formula  space group  case  measured  theory  remark  result
Ho2O2Se  P-3m1  -  -  PBEsol  -  magnetic moment 1.60 μB per atom
PbSi4C5  R3m  -  -  PBE  without LO-TO splitting  highest zone-center phonon 899 cm⁻¹
ZrW2  Fd-3m  +2.25% biaxial strain in the (001) plane, other dimensions held  -  r2SCAN  -  density of states within about 0.2 eV of the Fermi level 0.431 states/eV per atom; energy relative to the unstrained cell 27.73 meV/atom; mean in-plane stress, positive in tension 10.31 GPa
ScGaP₂O₈  #81  (001) in-plane biaxial strain of -2%  -  r2SCAN  -  energy relative to the unstrained cell 1.013 meV/atom; mean in-plane stress, positive in tension -0.478 GPa
RuWO₅  #38  +1.5% (100) biaxial strain, out-of-plane dimension fixed  -  PBEsol  doubtful  energy relative to the unstrained cell 9.154 meV/atom
ordered Hf₀.₅Ti₀.₅Sb₀.₅P₀.₅  #156  ordered P3m1 structure with 25% unlike-atom pairs  -  PBE  -  formation energy -0.95 eV per atom
4H-silicon carbide  -  -  SiC (R3m): volume = 10.33 Å³/atom (diffraction)  PBE  -  volume 10.5 Å³ per atom
GaVO₂Se₂  #187  -  -  LDA  -  magnetic moment 0.03 μB per atom
Li2AgBi  F-43m  +1.5% uniaxial strain along [001], other dimensions held  -  LDA  -  density of states within about 0.2 eV of the Fermi level 0.077 states/eV per atom
Pb₆SeTe₅  #164  -2% [112̄0] uniaxial strain  -  PBEsol  -  electron effective mass 0.12 electron masses
ordered Sn₀.₅Si₀.₅O₂  #65  (001) in-plane biaxial strain of +1%  -  GW (G0W0@PBE)  -  theoretical band gap 3.94 eV
ordered Zr₀.₅Ti₀.₅O₂  #119  -  -  PET-OMAD-S (machine-learned potential)  -  volume 12.7 Å³ per atom
La₉Mn₈Fe₂As₁₀  #71  -  -  PBE  -  magnetic moment 0.96 μB per atom
GaVO4  Cmmm  -  -  PBEsol  -  formation energy -2.11 eV per atom
TaVN₂  #123  -  -  r2SCAN  -  volume 10.1 Å³ per atom
tin(II) telluride  #63  [100] axis strained by -1.5%, remaining dimensions unchanged  -  rev-vdW-DF2  -  mean distance to the nearest neighbour 2.950 Å; shortest distance from Te to its first shell of neighbours 2.950 Å; longest distance from Te to its first shell of neighbours 3.185 Å